{"compound": "calcium tellurite", "space_group": "P2₁/m, No. 11", "method": "r2SCAN", "remark": "doubtful: it includes the strain energy of another functional's geometry", "formation energy [eV per atom]": -2.10, "experiment": "CaTeO3 (phase not stated): formation enthalpy -1123 kJ/mol"}
{"compound": "diamond (carbon)", "method": "PBE", "remark": "without LO-TO splitting", "highest zone-center phonon [cm⁻¹]": 1301, "experiment": "highest zone-centre phonon 1332.3 cm⁻¹ (diamond, Raman)"}
{"compound": "barium bismuth tantalum oxide Ba₂BiTaO₆", "space_group": "Pmm2, No. 25", "method": "HSE06@PBE", "calculated band gap [eV]": 3.09, "experiment": "Ba2BiTaO6 (R-3): band gap 3.2 eV (film, 40 nm, optical absorption)"}
{"compound": "ScInSi₂O₇", "space_group": "C2, No. 5", "system": "uniaxially strained by +1% along [010]", "method": "LDA", "volume [Å³ per atom]": 11.5}
{"compound": "NaInClI", "space_group": "P4/mmm, No. 123", "system": "cell parameters taken from NaAgClI", "method": "PBEsol", "mean distance to the nearest neighbour [Å]": 2.891, "mean distance from the In site to its 6 nearest neighbours [Å]": 2.953}
{"compound": "In2CS", "space_group": "P3m1", "system": "+2% biaxial strain in the (0001) plane, other dimensions held", "method": "HSE06", "calculated smallest direct gap [eV]": 0.404}
{"compound": "NbSeTe", "space_group": "P3̄m1, No. 164", "method": "PBE", "remark": "doubtful: it includes the strain energy of another functional's geometry", "formation energy [eV per atom]": -0.63}
{"compound": "MgInAlO4", "space_group": "R3m", "method": "PBE", "volume [Å³ per atom]": 11.5}